Simulation summary

When AlInNSb [P3m1] is calculated with DFT (PBE) (remark: doubtful: it includes the strain energy of another functional's geometry), the E_form is 0.01 eV per atom.
We ran DFT (r2SCAN) on ordered Hf0.5Ti0.5O2 [C2/m] (remark: doubtful: it includes the strain energy of another functional's geometry) and found that its E_form is -3.57 eV per atom. Experiment gives Hf0.5Ti0.5O2 (orthorhombic alpha-PbO2 type, disordered, Pbcn) a formation enthalpy of -3.513 eV/atom (powder, 298 K, oxide-melt solution calorimetry with tabulated oxide enthalpies).
We ran r²SCAN+D4 on Al2TeSe [P-6m2] and found that its E_form is -0.60 eV per atom.
When LaO3Y [R32] is calculated with DFT (PBEsol), the E_form is -3.49 eV per atom.
When CMoW [R3m] is calculated with DFT (PBE), the E_form is -0.08 eV per atom.
When a sheet of GeSb2Se2Te2 [R3m] (1 layer) is calculated with DFT (PBEsol) (remark: doubtful: it includes the strain energy of another functional's geometry), the E_form is -0.13 eV per atom.
We ran SevenNet-l3i5 (machine-learned potential) on CdO3Sn [C2/m] and found that its E_form is -1.35 eV per atom.
We ran rev-vdW-DF2 on Hf2S2Se4Zr [Cm] (remark: doubtful: it includes the strain energy of another functional's geometry) and found that its E_form is -1.51 eV per atom.
We ran DFT-LDA on AsGa2In2P2Sb [Pm] and found that its E_form is -0.21 eV per atom.
When YCo2Au2As2 [Pm] is calculated with DFT (r2SCAN) (remark: doubtful: it includes the strain energy of another functional's geometry), the E_form is -0.29 eV per atom.
When SrZn5 [P6/mmm] is calculated with DFT (PBE) (remark: doubtful: it includes the strain energy of another functional's geometry), the E_form is -0.20 eV per atom.
We ran DFT (PBEsol) on GeLuNbO8Si [I-4m2] (remark: doubtful: it includes the strain energy of another functional's geometry) and found that its E_form is -2.64 eV per atom.
We ran PBE+D3(BJ) on MoS2Se2W [Cm] and found that its E_form is -0.79 eV per atom.
When AlO6ScY2 [R-3] is calculated with DFT (PBEsol), the E_form is -3.49 eV per atom.
When Mo4S2Se3Te3 [Pm] is calculated with DFT (r2SCAN) (remark: doubtful: it includes the strain energy of another functional's geometry), the E_form is -0.52 eV per atom.
When ZrNb3N4 [Pm-3m] is calculated with DFT (PBE), the E_form is -1.18 eV per atom.
We ran AM05 on HfZr3N4 [P-3m1] (remark: doubtful: it includes the strain energy of another functional's geometry) and found that its E_form is -1.83 eV per atom.
We ran PBE+D3(BJ) on a sheet of BiSSe2Y [R3m] (1 layer) and found that its E_form is -1.17 eV per atom.
We ran BLYP on NNbTa [P3m1] (remark: doubtful: it includes the strain energy of another functional's geometry) and found that its E_form is -0.82 eV per atom.
We ran MS2 on K4NbS12Ta3 [R3m] and found that its E_form is -1.02 eV per atom.
When a sheet of ordered WTe0.75S1.25 is calculated with DFT (PBE), the E_form is -0.47 eV per atom.
When Sn3Ge3C2 [R3m] is calculated with PET-MAD-S 1.6 (machine-learned potential), the E_form is 0.69 eV per atom.
We ran PET-OMAD-S+D3(BJ) (machine-learned potential) on ordered Sc0.5In0.5N [P4/mmm] and found that its E_form is -1.02 eV per atom.
When YNbO4 [P21] is calculated with DFT (PBE), the E_form is -3.10 eV per atom.
We ran DFT-LDA on CoPtSi2 [Pmc21] (remark: doubtful: it includes the strain energy of another functional's geometry) and found that its E_form is -0.73 eV per atom.
When ordered Ge2.5Si0.5N4 [I-4] is calculated with PBE+D3 (remark: doubtful: it includes the strain energy of another functional's geometry), the E_form is -0.14 eV per atom.
We ran DFT (PBEsol) on Al4CoLa [Pmma] and found that its E_form is -0.52 eV per atom.
When HfS2Se2Ti [P2/m] is calculated with rVV10, the E_form is -1.37 eV per atom.
When Lu2GeSiO7 [Cm] is calculated with DFT (r2SCAN), the E_form is -3.17 eV per atom.
We ran DFT (PBE) on La3Nb2O14Y3 [C2] (remark: doubtful: it includes the strain energy of another functional's geometry) and found that its E_form is -3.34 eV per atom.
When Ga2AsSb [P3m1] is calculated with DFT (PBEsol) (remark: doubtful: it includes the strain energy of another functional's geometry), the E_form is -0.17 eV per atom.
When PtRu3 [Imm2] is calculated with DFT (PBEsol), the E_form is 0.05 eV per atom.